compound	space group	system	method	result	expt.
wurtzite Si₀.₅Ge₀.₅	No. 186	-	PBEsol	mass per unit volume 3.939 g/cm^3; mean nearest-neighbour (NN) spacing 2.394 angstrom; unit-cell edge length a 3.901 angstrom; cell parameter along the c axis 6.443 angstrom; minimum pair distance r_min around Si sites 2.394 angstrom	-
HfO₆Sn₂Zr	No. 160	-	PBEsol	mass per unit volume 7.033 g/cm^3; mean nearest-neighbour (NN) spacing 2.059 angstrom; unit-cell edge length a 5.848 angstrom; cell parameter along the c axis 14.42 angstrom	-
S₃W	No. 129	-	PBE	mass per unit volume 3.506 g/cm^3; mean nearest-neighbour (NN) spacing 2.227 angstrom; unit-cell edge length a 6.368 angstrom; cell parameter along the c axis 6.540 angstrom; avg. 1NN shell distance (S site) 2.287 angstrom	-
AlGaN₄Y₂	No. 25	-	PBE	mass per unit volume 4.937 g/cm^3; mean nearest-neighbour (NN) spacing 2.045 angstrom; unit-cell edge length a 3.541 angstrom; b lattice parameter 4.803 angstrom; cell parameter along the c axis 6.536 angstrom; Y-site bond length averaged over the 5 nearest neighbours 2.323 angstrom	-
cubic O₃SrTi	No. 221	+1% (001) biaxial strain	PBEsol	mass per unit volume 5.080 g/cm^3; mean nearest-neighbour (NN) spacing 2.114 angstrom; shortest Ti–neighbor distance in the first coordination shell 1.937 angstrom; maximum distance from Ti to its first-shell neighbors 1.967 angstrom; out-of-plane strain normal to (001) -0.573 %	unstrained O3SrTi (perovskite, Pm-3m): density = 5.12 g/cm³ (from unit-cell volume)
NbY	No. 221	-	PBEsol	mass per unit volume 6.758 g/cm^3; mean nearest-neighbour (NN) spacing 3.073 angstrom; unit-cell edge length a 3.548 angstrom; minimum pair distance r_min around Nb sites 3.073 angstrom	-
Ag₂CdGeNi₂	No. 187	-	PBE	mass per unit volume 9.262 g/cm^3; mean nearest-neighbour (NN) spacing 2.612 angstrom; unit-cell edge length a 4.410 angstrom; cell parameter along the c axis 5.517 angstrom; Ag-site bond length averaged over the 14 nearest neighbours 2.876 angstrom	-
BiO₃Ti	No. 167	-	PBEsol	mass per unit volume 8.511 g/cm^3; mean nearest-neighbour (NN) spacing 2.086 angstrom; unit-cell edge length a 5.701 angstrom; cell parameter along the c axis 12.68 angstrom; Ti-site bond length averaged over the 6 nearest neighbours 2.007 angstrom	-
Au₂Zr	No. 139	-	PBE	mass per unit volume 14.09 g/cm^3; mean nearest-neighbour (NN) spacing 2.931 angstrom; unit-cell edge length a 3.595 angstrom; cell parameter along the c axis 8.852 angstrom; Zr-site bond length averaged over the 10 nearest neighbours 2.944 angstrom	a = 3.53 Å (MoSi2 type)
Al₂GaO₆Y	No. 155	ordering with R32 symmetry, 0% of pairs unlike	PBE	mass per unit volume 4.903 g/cm^3; mean nearest-neighbour (NN) spacing 1.948 angstrom; unit-cell edge length a 5.151 angstrom; cell parameter along the c axis 27.29 angstrom	-
RhSb3	Im-3	-	PBE	mass per unit volume 7.566 g/cm^3; mean nearest-neighbour (NN) spacing 2.642 angstrom; unit-cell edge length a 9.368 angstrom; Rh-site bond length averaged over the 6 nearest neighbours 2.642 angstrom	density = 7.9 g/cm³ (skutterudite, 298 K, X-ray density), a = 9.232 Å (CoAs3 type)
ZnCdPb2O4	P4mm	-	r²SCAN+rVV10	mass per unit volume 8.559 g/cm^3; mean nearest-neighbour (NN) spacing 2.179 angstrom; unit-cell edge length a 3.993 angstrom; cell parameter along the c axis 7.984 angstrom; Zn-site bond length averaged over the 4 nearest neighbours 2.037 angstrom	-
Fe₂Se₄Zn	No. 227	-	PBE	mass per unit volume 6.102 g/cm^3; mean nearest-neighbour (NN) spacing 2.429 angstrom; unit-cell edge length a 10.24 angstrom; Fe-site bond length averaged over the 6 nearest neighbours 2.423 angstrom	-
ordered PdAl₀.₇₅Ga₀.₂₅	No. 146	-	r2SCAN	mass per unit volume 8.268 g/cm^3; mean nearest-neighbour (NN) spacing 2.552 angstrom; unit-cell edge length a 6.893 angstrom; cell parameter along the c axis 8.439 angstrom; Ga-site bond length averaged over the 13 nearest neighbours 2.801 angstrom	-
ordered HfS₁.₆Se₀.₄	No. 164	-	PBE+D3(BJ)	mass per unit volume 6.560 g/cm^3; mean nearest-neighbour (NN) spacing 2.553 angstrom; unit-cell edge length a 3.622 angstrom; cell parameter along the c axis 29.11 angstrom; Hf-site bond length averaged over the 6 nearest neighbours 2.562 angstrom	-
hcp Pb	No. 194	-	PBE	mass per unit volume 10.83 g/cm^3; mean nearest-neighbour (NN) spacing 3.537 angstrom; unit-cell edge length a 3.537 angstrom; cell parameter along the c axis 5.865 angstrom; Pb-site bond length averaged over the 12 nearest neighbours 3.555 angstrom	a = 3.48, c = 5.59 Å (diffraction); Pb (phase not stated): density = 11.35 g/cm³ (293 K, compressed)
AlGaO₈Sc₂Zn₂	No. 6	-	PBEsol	mass per unit volume 4.790 g/cm^3; mean nearest-neighbour (NN) spacing 1.938 angstrom; unit-cell edge length a 5.622 angstrom; b lattice parameter 3.245 angstrom; cell parameter along the c axis 8.667 angstrom; interaxial angle β in the conventional cell 102.5 deg	-
Ga3AlP3Sb	P3m1	-	PBEsol	mass per unit volume 4.214 g/cm^3; mean nearest-neighbour (NN) spacing 2.397 angstrom; unit-cell edge length a 3.955 angstrom; cell parameter along the c axis 13.11 angstrom; P-site bond length averaged over the 4 nearest neighbours 2.392 angstrom	-
AlNiS₇Y₃	No. 173	ferromagnetic (0001) sheets with alternating magnetization	PBE	mass per unit volume 3.924 g/cm^3; mean nearest-neighbour (NN) spacing 2.432 angstrom	-
AlB2P3	Cmcm	-	rev-vdW-DF2	mass per unit volume 2.189 g/cm^3; mean nearest-neighbour (NN) spacing 1.919 angstrom; unit-cell edge length a 3.384 angstrom; b lattice parameter 18.33 angstrom; cell parameter along the c axis 6.925 angstrom; avg. 1NN shell distance (P site) 1.892 angstrom	-
MnPd₂Sb	No. 123	ferromagnetic (100) sheets with alternating magnetization	PBE	mass per unit volume 9.583 g/cm^3; mean nearest-neighbour (NN) spacing 2.830 angstrom	-
alpha-AlF3	R-3c	-	PBE	mass per unit volume 3.000 g/cm^3; mean nearest-neighbour (NN) spacing 1.822 angstrom; unit-cell edge length a 5.053 angstrom; cell parameter along the c axis 12.61 angstrom; Al-site bond length averaged over the 6 nearest neighbours 1.822 angstrom	density = 3.1 g/cm³ (trigonal), a = 4.925, c = 12.448 Å (VF3 type)
rock-salt GaN	Fm-3m	-	PBE	mass per unit volume 7.126 g/cm^3; mean nearest-neighbour (NN) spacing 2.137 angstrom; unit-cell edge length a 4.273 angstrom; Ga-site bond length averaged over the 6 nearest neighbours 2.137 angstrom	GaN (wurtzite, P63mc): density = 6.15 g/cm³ (300 K)
Hf₂Rh	No. 140	-	r2SCAN	mass per unit volume 13.17 g/cm^3; mean nearest-neighbour (NN) spacing 2.762 angstrom; unit-cell edge length a 6.401 angstrom; cell parameter along the c axis 5.663 angstrom; Hf-site bond length averaged over the 15 nearest neighbours 3.216 angstrom	-